Within r²SCAN, the (110) facet of Li3Ag (space group Fm-3m, no. 225) (11.3 Å thick) is found to have a calculated band gap of 0.0 eV.
A Cd atom occupying an In lattice site in copper indium diselenide (CuInSe2) (space group P3m1, no. 156) (with 11.1% cadmium and +1% equibiaxial strain parallel to (0001) in the ordered crystal's frame) was studied in PBE, where its calculated gap between filled and empty levels equals 0.000 eV.
ordered RuGe0.5Si0.5 (space group P21, no. 4) was studied in HSE06 (remark: doubtful: the step to a band edge, which was taken from another method's bands, may not hold here), where its calculated band gap equals 0.6 eV. As measured, RuGe0.5Si0.5 (alloy, P213) has a band gap of 0.2 eV (electrical transport).
The (100) facet of ordered Mg0.2Zn0.8S (space group Imm2, no. 44) (7.6 Å thick) was studied in r2SCAN+D4, where its electron affinity equals 3.2 eV.
Within PBE, the (100) facet of MgCoO2 (space group Pmn21, no. 31) (8.2 Å thick) (remark: not the ground state) is found to have a surface energy of 0.9 J/m2.
Within PBEsol, the (100) facet of Ni2MnGa (space group I4/mmm, no. 139) (3.7 Å thick) is found to have a magnetic moment of 1.1 μB/atom.
The (010) surface of TaW (space group Cmmm) (13.8 Å film) was studied in PBE, where its mean distance to the nearest neighbour equals 2.764 Å, its distance between the film's outermost nuclei equals 11.55 Å and its shortest distance between two atoms equals 2.699 Å.
Within PBE, the (010) surface of RuMnO4 (space group Cmmm) (6.4 Å film) (remark: doubtful) is found to have a work function of 6.3 eV.
In3P2As (space group Imm2, no. 44) was studied in RPBE, where its bulk modulus equals 49 GPa.
Within PBE, Se substituting for S in α-MnS (space group Fm-3m) (1 in 16) (remark: not the ground state) is found to have a density of states within about 0.4 eV of the Fermi level of 0.539 states/eV per atom, a spin polarisation near the Fermi level of -5.85 %, a net spin moment of the cell of 72.34 μB and a largest spin moment on one atom of 4.045 μB.
Within PBEsol, the (001) facet of lautite (CuAsS) (10.7 Å thick) is found to have a mean distance to the nearest neighbour of 2.214 Å, a distance between the film's outermost nuclei of 9.742 Å and a shortest distance between two atoms of 2.124 Å.
Within LDA, a 2D sheet of palladium(II) bromide (PdBr2) (space group R-3m, no. 166) (N = 3 layers) is found to have a cleavage energy of 0.3 J/m2.